Simulation summary

bismuth orthovanadate (Ama2) / r²SCAN / volume per atom: 17.8 A^3/atom [measured: BiVO4 (Pbcn): volume = 13.51 Å³/atom (diffraction)]
Mo3O8 (C2/m) / r2SCAN+U / shear modulus: 14 GPa / elastic modulus (E): 35 GPa
SiTeS (I212121) / r2SCAN+rVV10 / magnetic moment per atom: 0.00 μ_B/atom
RuAu2Se3 (Pm) / r2SCAN+rVV10 / E_f: -0.24 eV/atom
ZnRhYSi (P212121) / r²SCAN / E_f: -0.77 eV/atom
CoNiIr3In2 (P3) / r²SCAN (remark: the magnetic order is undecided) / largest local moment: 2.11 Bohr magnetons / saturation magnetisation μ_0M_s: 0.25 T / magnitude of the spin polarisation of the Fermi-level density of states: 8 % / energy by which FM order is favored over the best competing order: 1 meV per magnetic atom
ZnPtCrO3 (P1) / r2SCAN+U / volume per atom: 11.3 A^3/atom
MgPNS2 (P21/c) / r2SCAN+rVV10 / volume per atom: 18.5 A^3/atom
KLiO2 (Cmme) / HSE06 / calculated energy band gap: 5.33 eV
Sr2P (R-3m) / r²SCAN (remark: the magnetic order is undecided) / largest local moment: 0.07 Bohr magnetons / saturation magnetisation μ_0M_s: 0.07 T / magnitude of the spin polarisation of the Fermi-level density of states: 30 %
CuIn3Si2 (P2/m) / r²SCAN / volume per atom: 22.6 A^3/atom
TiCrPt2O6 (P31m) / r2SCAN+U (remark: the magnetic order is undecided) / magnetic moment per atom: 0.00 μ_B/atom